DFT results

GGA-PBEsol run on AlBaInPo4 in P4_222, #93 finished: mean atomic volume = 37.3 A^3/atom
r2SCAN+D3(BJ) run on AsScTi2 in Cmcm, #63 finished: mean atomic volume = 17.7 A^3/atom
GGA-PBEsol run on orthorhombic NiSiTi, under uniaxial strain of -1% in the [100] direction finished: mean atomic volume = 12.7 A^3/atom; vs observed: unstrained NiSiTi (Pnma): volume 13.19 Å³/atom (diffraction)
PET-OMat-S (machine-learned potential) run on Co3Ni2Si5 in P4/mmm, #123 finished: mean atomic volume = 10.9 A^3/atom
MACE-MPA-0 (machine-learned potential) run on MoS4Tl4 in P-43m, #215 finished: mean atomic volume = 29.4 A^3/atom
r2SCAN+D3(BJ) run on Pt2S2Se4Sn in P3m1, #156, under uniaxial strain of +1.2% in the [1-100] direction finished: mean atomic volume = 21.9 A^3/atom
GGA-PBEsol run on AgCuPS4 in I-4, +0.75% biaxial strain in the (001) plane finished: mean atomic volume = 20.9 A^3/atom
LDA run on SeTe in C2/m, #12, +1% equibiaxial strain in (001) (remark: doubtful: it relaxed to a cell whose proportions differ from the given one's by over 8%) finished: mean atomic volume = 28.9 A^3/atom
vdW-DF-cx run on BrF2K in R-3m, #166 finished: mean atomic volume = 24.7 A^3/atom
MACE-MPA-0 (machine-learned potential) run on Hf6Sb2V in P-62m, #189, external pressure of 3 GPa finished: mean atomic volume = 20.6 A^3/atom
r²SCAN run on GeO4Si3Sr12 in Pm, #6 finished: mean atomic volume = 25.8 A^3/atom
r2SCAN+D3(BJ)-ATM run on C4H6Se2 in P2_1/c, #14 finished: mean atomic volume = 12.9 A^3/atom
HSE12s run on In5Ir2 in C2/c, #15 finished: mean atomic volume = 20.4 A^3/atom
rVV10 run on Cu7W in Fm-3m, #225 finished: mean atomic volume = 12.9 A^3/atom
GGA-PBEsol run on CoNi5Si3 in Amm2, #38 finished: mean atomic volume = 10.6 A^3/atom
GGA-PBEsol run on Sr2Cr3As2O2 in I4/mmm, spins ferromagnetic finished: mean atomic volume = 16.1 A^3/atom
GGA-PBEsol run on Cu2LaNi2Sc in P-3m1, #164 finished: mean atomic volume = 16.9 A^3/atom
GGA-PBEsol run on AlInIr2Zr2 in P-6m2, #187 finished: mean atomic volume = 17.2 A^3/atom
optB88-vdW run on Sb2Se2Te in R-3m, at 2 GPa finished: mean atomic volume = 28.2 A^3/atom; vs observed: Sb2Se2Te (R3m) at ambient pressure: volume 28.79 Å³/atom (diffraction)
GGA-PBEsol run on Mo5Cu2 in C2/m finished: mean atomic volume = 14.5 A^3/atom
MACE-MPA-0 (machine-learned potential) run on Cl2CuMg2O2 in I4/mmm, #139 finished: mean atomic volume = 15.5 A^3/atom
LDA run on Pb3CdSSe3 in P4mm finished: mean atomic volume = 25.5 A^3/atom
r²SCAN run on MnPt3 in P4/mmm, #123, +0.8% equibiaxial strain in (001) finished: mean atomic volume = 15.1 A^3/atom; vs observed: unstrained MnPt3 (Pm-3m): volume 14.83 Å³/atom (diffraction)
MACE-MPA-0 (machine-learned potential) run on In4Sb2SeSn in I-42m, #121 finished: mean atomic volume = 34.7 A^3/atom
PET-OMat-S (machine-learned potential) run on Cr2N4TiV in Cm, #8 finished: mean atomic volume = 9.0 A^3/atom
PET-OMat-S (machine-learned potential) run on W5Ag3 in C2/m finished: mean atomic volume = 16.6 A^3/atom
MACE-MPA-0+D3(BJ) (machine-learned potential) run on In4TeSeS2 in P1, Cm order with 30% unlike pairs finished: mean atomic volume = 29.9 A^3/atom
GGA-PBEsol run on La6O6S2Se in P-31m, #162 finished: mean atomic volume = 19.5 A^3/atom
PBEsol+D3 run on CdGeRb2Se4 in I-4, #82 finished: mean atomic volume = 30.8 A^3/atom
PET-OMat-S+D3(BJ) (machine-learned potential) run on Cl4Os in Cmmm, #65, -1% equibiaxial strain in (001) finished: mean atomic volume = 23.0 A^3/atom
LAK run on Nb7Si in I4/mmm, #139 finished: mean atomic volume = 18.2 A^3/atom
MACE-MPA-0 (machine-learned potential) run on Al4Sb3Se in Cmmm, #65 finished: mean atomic volume = 22.5 A^3/atom